{"compound": "CdSc2SnO6", "space_group": "P-3m1", "method": "MACE-MPA-0+D3(BJ) (machine-learned potential)", "volume per atom [Å^3/atom]": 13.2}
{"compound": "trigonal CrW3NbN5", "space_group": "P3m1, no. 156", "system": "biaxially strained by -0.5% in the (0001) plane", "method": "DFT (PBE)", "out-of-plane strain normal to (0001) [%]": 0.267}
{"compound": "cubic ordered Sr0.5Ba0.5HfO3", "space_group": "Fm-3m, no. 225", "method": "DFT (PBEsol)", "crystal density [g/cc]": 8.038, "mean nearest-neighbour (NN) spacing [Å]": 2.232, "lattice constant a [Å]": 8.244, "Ba-site bond length averaged over the 12 nearest neighbours [Å]": 2.915}
{"compound": "monoclinic ordered Ge0.5Si0.5O2", "space_group": "P2/c, no. 13", "system": "biaxially strained by +1% in the (001) plane", "method": "PET-OMAD-S (machine-learned potential)", "E_strained − E_unstrained [meV/atom]": 2.656, "mean in-plane stress σ_∥ (positive = tensile) [GPa]": 4.930}
{"compound": "orthorhombic NiZrSi4", "space_group": "Amm2, no. 38", "system": "under 4 GPa", "method": "WC", "computed energy gap [eV]": 0.00}
{"compound": "trigonal NbTaSrBa3O9", "space_group": "P3m1, no. 156", "method": "DFT (PBEsol)", "hole conductivity effective mass (directional harmonic mean) [mₑ]": 1.671}
{"compound": "CsCl-type MnHg", "space_group": "Pm-3m, no. 221", "method": "BLYP", "computed energy gap [eV]": 0.00, "measured": "band gap = 0 eV (metallic, no gap)"}
{"compound": "CrNbS4", "space_group": "P-6m2", "system": "at 8 GPa", "method": "DFT-LDA", "remark": "doubtful", "wavenumber of the lowest-lying optical phonon at the Brillouin zone centre (negative if imaginary) [1/cm]": 50.85}
{"compound": "w-AlN", "system": "under 10 GPa", "method": "PBEsol+D3(BJ)", "arithmetic mean of the Voigt and Reuss shear moduli [GPa]": 119.2, "polycrystalline Young's modulus (Hill) [GPa]": 308.0, "C11 [GPa]": 427.6, "C12 [GPa]": 187.5, "C13 [GPa]": 154.7, "measured": "AlN (P63mc) at ambient pressure: shear modulus = 127 GPa (ceramic, hot pressed, 1% porosity), C12 = 148.5 GPa (single crystal, 300 K), C13 = 98.9 GPa (single crystal, ultrasonic pulse-echo); AlN (hexagonal, P63mc) at ambient pressure: Young's modulus = 308 GPa (ceramic); AlN (wurtzite, P63mc) at ambient pressure: C11 = 410 GPa (300 K)"}
{"compound": "LuAlO3", "space_group": "R3m", "method": "DFT (PBEsol)", "bulk modulus [GPa]": 191}
{"compound": "cubic perovskite CaHfO3", "space_group": "Pm-3m", "method": "DFT (PBEsol)", "remark": "doubtful", "hole conductivity effective mass (directional harmonic mean) [mₑ]": 1.938}
{"compound": "tetragonal PdCs2Br4", "space_group": "P4/mmm, no. 123", "method": "RPBE", "remark": "doubtful", "hole conductivity effective mass (directional harmonic mean) [mₑ]": 6.067}